{"compound": "Cd₃F₂Br₄", "space_group": "I4/mmm, No. 139", "system": "(001)-plane biaxial strain: +2.4%", "method": "PBEsol", "strain perpendicular to the (001) plane [%]": -0.562}
{"compound": "BaSrZr2O6", "space_group": "Amm2", "system": "+3.38% shear strain between [100] and [010]", "method": "GW (G₀W₀@PBE)", "theoretical energy gap [eV]": 4.58}
{"compound": "SnI2", "system": "sheet", "method": "PBE+D3", "mean in-plane stiffness (2D Young's modulus) [N/m]": 15.89}
{"compound": "AgCu₄Al₅", "space_group": "C2/m, No. 12", "method": "PET-OMat-S (machine-learned potential)", "cell volume per atom [Å3/atom]": 14.8}
{"compound": "CdCuW₂O₈", "space_group": "P2, No. 3", "method": "LDA", "average of the 6 shortest interatomic distances from the Cu site [Å]": 2.076}
{"compound": "HfGeSi₂O₈", "space_group": "P3m1, No. 156", "method": "HSE06", "theoretical Eg^dir [eV]": 5.900}
{"compound": "In2Al4N3Sb3", "space_group": "P3m1", "method": "LDA", "remark": "doubtful: it includes the strain energy of another functional's geometry", "enthalpy of formation [eV per atom]": -0.40}
{"compound": "Ta₃Nb₂C₅", "space_group": "R3̄m, No. 166", "system": "(0001)-plane biaxial strain: -0.5%", "method": "PBEsol", "near-Fermi-level density of states (DOS, window half-width ≈ 0.2 eV) [states/eV per atom]": 0.332, "E_strain [meV atom⁻¹]": 1.136, "average in-plane stress (tensile positive) [GPa]": -3.259}
{"compound": "In₂AlAs₂Sb", "space_group": "Imm2, No. 44", "system": "(010)-plane biaxial strain: +2.4%", "method": "mBJ", "theoretical energy gap [eV]": 0.65}
{"compound": "Cu₂OSe", "space_group": "P6̄m2, No. 187", "method": "PBE", "theoretical energy gap [eV]": 0.00}
{"compound": "In₇P₆As", "space_group": "Imm2, No. 44", "system": "-1.5% uniaxial deformation along [001]", "method": "GFN1-xTB (tight binding)", "E_strain [meV atom⁻¹]": 0.822, "uniaxial stress σ (positive in tension) [GPa]": -0.651}
{"compound": "fluorite-type cobalt disilicide", "space_group": "Fm3̄m, No. 225", "system": "(001)-plane biaxial strain: +0.8%", "method": "PBEsol", "softest optical mode frequency at q = 0 (negative if unstable) [cm⁻¹]": 330.1}
{"compound": "CdHgMn2S4", "space_group": "P3m1", "method": "r2SCAN", "remark": "not the ground state", "enthalpy of formation [eV per atom]": -0.79}
{"compound": "CsSnBr2I", "space_group": "Amm2", "system": "-2% uniaxial strain along [001]", "method": "PET-MAD-S 1.6 (machine-learned potential)", "cell volume per atom [Å3/atom]": 41.9}
{"compound": "BiTeI", "system": "sheet, +1.5% biaxial strain in its plane", "method": "PBE", "remark": "without LO-TO splitting", "highest phonon wavenumber at q = 0 (without LO–TO splitting) [cm⁻¹]": 141}
{"compound": "B2 CaHg", "method": "PBE", "near-Fermi-level density of states (DOS, window half-width ≈ 0.2 eV) [states/eV per atom]": 0.597, "Fermi velocity averaged over the Fermi surface [10⁵ m/s]": 7.550, "Hill shear modulus [GPa]": 19.92, "E_VRH [GPa]": 50.47, "elastic modulus C11 [GPa]": 54.05, "elastic modulus C12 [GPa]": 27.03}
{"compound": "Ga₂BAs₃", "space_group": "Imm2, No. 44", "system": "(010)-plane biaxial strain: -2%", "method": "MACE-MPA-0 (machine-learned potential)", "cell volume per atom [Å3/atom]": 19.7}
{"compound": "Ge₂SiC", "space_group": "Pmm2, No. 25", "method": "rSCAN", "near-Fermi-level density of states (DOS, window half-width ≈ 0.4 eV) [states/eV per atom]": 0.122}
{"compound": "NiAuSn₈", "space_group": "C222, No. 21", "method": "MACE-MPA-0 (machine-learned potential)", "remark": "without LO-TO splitting", "highest phonon wavenumber at q = 0 (without LO–TO splitting) [cm⁻¹]": 159}
{"compound": "Al₂PSb", "space_group": "P4̄m2, No. 115", "method": "PBE+D3", "theoretical energy gap [eV]": 0.60}
{"compound": "K₂PbCuCl₆", "space_group": "Fm3̄m, No. 225", "system": "with the lattice vectors of K₂PbCuBr₆", "method": "r2SCAN", "average nearest-neighbour interatomic distance [Å]": 2.850, "average of the 2 shortest interatomic distances from the Cl site [Å]": 2.728}
{"compound": "2H-tungsten(IV) sulfide", "system": "-2.25% uniaxial deformation along [112̄0]", "method": "rVV10", "harmonic average of the effective mass of holes over crystal directions [mₑ]": 0.712, "E_strain [meV atom⁻¹]": 6.746, "uniaxial stress σ (positive in tension) [GPa]": -5.231, "observed": "WS2 (single-layer 2H, P63/mmc): hole mass 0.45 m_e (monolayer, doped, 85 K, ARPES)"}
{"compound": "Sn₂Ge₃Si₃", "space_group": "Pm, No. 6", "method": "PET-OMat-S (machine-learned potential)", "bulk modulus B [GPa]": 58}
{"compound": "SnSSe", "system": "sheet", "method": "PET-OMAD-S (machine-learned potential)", "softest optical mode frequency at q = 0 (negative if unstable) [cm⁻¹]": -83.96}